PBEsol gives Mg3Al2P4 (C2/c) (at 6 GPa) a hole effective mass (harmonic mean over directions) of 0.434 mₑ.

EV93 predicts that monoclinic Ga$_{3}$AlS$_{4}$Cl$_{4}$ (Cm) has a calculated E$_{g}$^dir of 3.788 eV.

HISS gives cubic GaSn$_{3}$ (Pm$\bar{3}$m) an average volume per atom of 25 A^3/atom.

PBEsol gives tetragonal Ga$_{2}$Co$_{5}$Mn (I4/mmm) (+1% biaxial strain in the (110) plane) an out-of-plane strain normal to (110) of -1.340 %.

PBEsol predicts that orthorhombic RuMn$_{3}$V$_{4}$ (Pmmm) has an enthalpy of formation of -0.3 eV/atom.

PBEsol gives tetragonal Ta$_{5}$Ti$_{2}$ (I4/mmm) a calculated band-gap energy of 0.0 eV.

v2-sregTM gives tetragonal Au$_{4}$Si (I$\bar{4}$2m) a calculated band-gap energy of 0.0 eV.

r²SCAN gives monoclinic Ag$_{4}$Ta (C2/m) a near-Fermi-level density of states (DOS, window half-width ≈ 0.4 eV) of 0.696 states/eV per atom.

G0W0+BSE predicts that orthorhombic SnZrLi$_{8}$O$_{8}$ (Amm2) has a ground-state direct-exciton binding energy of 1.376 eV, an optical gap (lowest bright exciton) of 4.593 eV and a refractive index at 589 nm including excitonic effects of 1.788.

PBEsol gives MgMn2Rh3 (P4/mmm) (remark: doubtful: two programs disagree under PBEsol) an optical constant n at 589 nm of 3.047.

PET-OMAD-S (machine-learned potential) gives orthorhombic ZrIn$_{2}$MgN$_{4}$ (Pmm2) a VRH shear modulus G of 58.32 GPa, a Young's modulus E in the Hill approximation of 153.8 GPa, a Hill-averaged Poisson ratio of 0.319, a longitudinal sound velocity v$_{l}$ (polycrystalline) of 6.078 km/s, a shear sound speed (polycrystalline) of 3.136 km/s and a Θ$_{D}$ (elastic) of 433.3 K.

HSE06 predicts that monoclinic SnY$_{4}$AsS$_{2}$ (P2/m) has a Θ$_{D}$ (elastic) of 347.8 K.

PET-OMat-S (machine-learned potential) gives trigonal Ga$_{5}$InPSb$_{5}$ (P3m1) an elastic modulus C$_{44}$ of 23.12 GPa, a Hill-averaged Poisson ratio of 0.255, an empirically predicted hardness H$_{V}$ of 3.897 GPa, a longitudinal sound velocity v$_{l}$ (polycrystalline) of 3.898 km/s, a shear sound speed (polycrystalline) of 2.234 km/s and a Θ$_{D}$ (elastic) of 239.1 K.

rev-vdW-DF2 predicts that YOI (R-3m) (-1.2% biaxial strain in the (0001) plane) has a calculated band-gap energy of 1.9 eV.

r²SCAN gives ScZnGaO4 (R3m) (-1.2% biaxial strain in the (0001) plane) a strain energy of 3.522 meV atom⁻¹ and an average in-plane stress (tensile positive) of -4.028 GPa.

HSE06 predicts that La2NiO4 (I4/mmm) (+1.5% uniaxial strain along [001]) (remark: not the ground state; doubtful) has a calculated band-gap energy of 0.9 eV. When unstrained La2NiO4 (K2NiF4 type, I4/mmm) is measured, the band gap is 4.0 eV.

r²SCAN predicts that orthorhombic CuLaSrS$_{3}$ (Cmcm) (-0.8% uniaxial strain along [010]) has a lattice parameter a of 4.062 Å, a cell length b of 12.87 Å, a unit-cell parameter c of 10.88 Å, a ρ$_{calc}$ of 4.511 g/cm^3, a mean distance to the closest neighbouring atom of 2.549 Å and a smallest first-neighbour distance of lanthanum of 2.866 Å.

PBEsol predicts that NiAs-type SnAu has an average volume per atom of 22 A^3/atom. As measured, SnAu (P63/mmc) has a volume of 22.35 Å³/atom (diffraction).

LDA predicts that tetragonal SnTiN$_{2}$H$_{2}$ (P4mm) has a calculated band-gap energy of 0.0 eV.

PBEsol gives Li8Cu (I4/mmm) (+1% biaxial strain in the (100) plane) a near-Fermi-level density of states (DOS, window half-width ≈ 0.2 eV) of 0.470 states/eV per atom, a strain energy of 0.204 meV atom⁻¹ and an average in-plane stress (tensile positive) of 0.360 GPa.

PET-OMAD-S (machine-learned potential) predicts that monoclinic CdAg$_{2}$GeS$_{3}$Te (Pc) has an enthalpy of formation of -0.3 eV/atom.

r²SCAN gives orthorhombic Hg$_{8}$SeTe$_{7}$ (Pmm2) (+1.2% biaxial strain in the (001) plane) a longest Te–neighbour distance in the first coordination sphere of 2.867 Å and an out-of-plane strain normal to (001) of -1.789 %.

HSE06 predicts that BeAs2 (C2/c) (-1.6% biaxial strain in the (001) plane) has a calculated E$_{g}$^dir of 1.057 eV, a hole effective mass (harmonic mean over directions) of 0.216 mₑ, a strain energy of 4.921 meV atom⁻¹ and an average in-plane stress (tensile positive) of -2.616 GPa.

MACE-MPA-0 (machine-learned potential) gives Cs2NaTa3O9 (P-3m1) an elastic modulus C$_{44}$ of 113.1 GPa, a Hill-averaged Poisson ratio of 0.241, a longitudinal sound velocity v$_{l}$ (polycrystalline) of 6.367 km/s, a shear sound speed (polycrystalline) of 3.717 km/s and a Θ$_{D}$ (elastic) of 512.6 K.

PET-OMAD-S (machine-learned potential) predicts that trigonal Al$_{5}$InAs$_{4}$P$_{2}$ (P3m1) (remark: without LO-TO splitting) has a highest phonon wavenumber at q = 0 (without LO–TO splitting) of 432 1/cm.

SCAN gives Ag2CdSnTe4 (I-42m) (+1% uniaxial strain along [001]) a calculated band-gap energy of 0.0 eV.

r²SCAN predicts that HfZrSbP (P-6m2) (on the lattice of HfZrAsP) has a mean distance to the closest neighbouring atom of 2.599 Å and a mean Sb-site bond distance (CN = 6) of 2.844 Å.

PET-MAD-S 1.6+D3(BJ) (machine-learned potential) predicts that demicheleite-(Br) (bismuth sulfobromide) has an average volume per atom of 27 A^3/atom. Measurements on it find a volume of 26.00 Å³/atom (diffraction).

r2SCAN+SOC predicts that Sc3Hf2N4 (R-3m) has an enthalpy of formation of -1.9 eV/atom.

r²SCAN predicts that tetragonal CuRu$_{2}$Hf (P4/mmm) (at 8 GPa) has a relative volume change of -3.317 %.

TASK gives trigonal Mg$_{6}$SeS$_{2}$Te$_{3}$ (P31m) (+1% biaxial strain in the (0001) plane, other dimensions held) (remark: doubtful) a hole effective mass (harmonic mean over directions) of 0.603 mₑ.

WC gives MoW6 (C2/m) (at 3 GPa) a near-Fermi-level density of states (DOS, window half-width ≈ 0.2 eV) of 0.488 states/eV per atom.